Calculated properties

Formula	Space group	Case	Functional	Remark	Result	measured
Ag₄AlGaB₂S₈	C2, no. 5	-	hybrid DFT (HSE06)	-	lattice parameter along the a axis 7.922 Å; unit cell dimension b 9.556 Å; c-axis length 7.922 Å; ρ 4.465 g cm⁻³; average nearest-neighbor distance 2.134 Å; ∠(a, c) of the conventional cell 90.00 deg	-
elemental nitrogen	P6₃/mmc, no. 194	biaxially strained by -1% in the (0001) plane	DD-r²SCANH	-	calculated smallest valence-to-conduction band gap at the same k-point 14.52 eV	N2 (Pa-3): optical gap 8.5 eV (film, 6 K, VUV absorption)
Zr₃Co₈In	P3m1, no. 156	spin-restricted	hybrid DFT (HSE06)	doubtful: it includes the strain energy of another functional's geometry	energy difference ΔE relative to the calculation started from ferromagnetic (FM) order 773.3 meV per Co atom	-
Ta₇V	Pmmm, no. 47	under biaxial strain of +1.6% in the (100) plane, other dimensions fixed	DFT-PBEsol	-	density of states within about 0.2 eV of the Fermi energy 1.443 states/eV per atom; ΔE vs. the undeformed cell 11.35 meV per atom; average in-plane stress (tensile positive) 6.615 GPa	-